Computed values

Calculations on cubic BaSnO₃ [Pm3̄m, cubic] with RPBE+D3 yield a volume of 15 Å³ per atom. Experimentally, it has a volume of 13.87 Å³/atom (diffraction).

Calculations on Na₃Cl₂Br [I4/mmm, tetragonal] with GGA-PBEsol yield a volume of 23 Å³ per atom.

Calculations on SnPb₃Se₄ (tin lead selenide) [Pm3̄m, cubic] with DFT-LDA yield a volume of 27 Å³ per atom.

With GGA-PBEsol, we obtain for Zn₆TeS₂Se₃ [C2, monoclinic] a volume of 22 Å³ per atom.

With GGA-PBEsol, we obtain for SnPbS₂ (tin lead sulfide) [P4/mmm, tetragonal] a volume of 25 Å³ per atom.

With PET-OMAD-S (machine-learned potential), we obtain for SiC₃ [P4̄m2, tetragonal] a volume of 8 Å³ per atom.

Calculations on SnPbGe₂Se₄ [Pm, monoclinic] with rVV10 yield a volume of 27 Å³ per atom.

With PET-MAD-S 1.6 (machine-learned potential), we obtain for TaNbCTe [Imm2, orthorhombic] a volume of 17 Å³ per atom.

With GGA-PBEsol, we obtain for Ba₂PtAuAs₂ (barium platinum gold arsenide) [Amm2, orthorhombic] a volume of 26 Å³ per atom.

Calculations on the Zr-Au-Sn compound Zr₅AuSn₃ [P6₃/mcm, hexagonal] with PET-OMat-S (machine-learned potential) yield a volume of 22 Å³ per atom.

Calculations on BGaAlP₃ [Imm2, orthorhombic] with GGA-PBEsol yield a volume of 17 Å³ per atom.

Calculations on MnP-type CrP [Pnma, orthorhombic] with GGA-PBEsol yield a volume of 12 Å³ per atom. Experiment gives CrP (Pnma) a volume of 12.47 Å³/atom (diffraction).

Calculations on alpha-quartz SiO₂ [P3₂21, trigonal] with MACE-MPA-0 (machine-learned potential) yield a volume of 13 Å³ per atom. In the lab, SiO2 (P3221) shows a volume of 12.57 Å³/atom (diffraction).

Calculations on ordered Ge₁.₅Si₁.₅N₄ [C2, monoclinic] with GGA-PBE yield a volume of 11 Å³ per atom.

With r²SCAN, we obtain for MgSiN2 [P3m1] a volume of 11 Å³ per atom.

Calculations on rock-salt LaS with PET-OMat-S (machine-learned potential) yield a volume of 25 Å³ per atom. When it is measured, the volume is 25.08 Å³/atom (diffraction).

Calculations on TiAlAs [Fdd2] with GGA-PBE yield a volume of 16 Å³ per atom.

With GGA-PBEsol, we obtain for the Ta-W-Mo compound Ta₂WMo₂ [Fmmm, orthorhombic] a volume of 16 Å³ per atom.

Calculations on CdMgSn₂O₆ (cadmium magnesium tin oxide) [R3, rhombohedral] with PBE+D3(BJ) yield a volume of 13 Å³ per atom.

Calculations on Al2NP [P3m1] with MACE-MPA-0 (machine-learned potential) yield a volume of 15 Å³ per atom.

With WC, we obtain for ScBiGa₂O₆ (scandium bismuth gallium oxide) [R3, rhombohedral] a volume of 12 Å³ per atom.

Calculations on SnSSe [C2/m, monoclinic] with DFT-LDA yield a volume of 23 Å³ per atom.

Calculations on cubic LuH₂ with GGA-PBE yield a volume of 11 Å³ per atom. Experimentally, it has a volume of 10.62 Å³/atom (diffraction).

Calculations on the V-Pt-Ni compound VPtNi [Imm2, orthorhombic] with GGA-PBE yield a volume of 13 Å³ per atom.